Calculated properties

Q: What does r2SCAN+SOC give for Zr3Ge3Ta2C2 [Fmmm, orthorhombic]?
A: The average volume per atom is 16.7 Å³/atom.

Experiment gives GdTaO4 (P2/c) a volume of 12.61 Å³/atom (diffraction).
Task: estimate the CHGNet 0.3.0 (machine-learned potential) result for M'-type GdTaO4.
Answer: average volume per atom 13.0 Å³/atom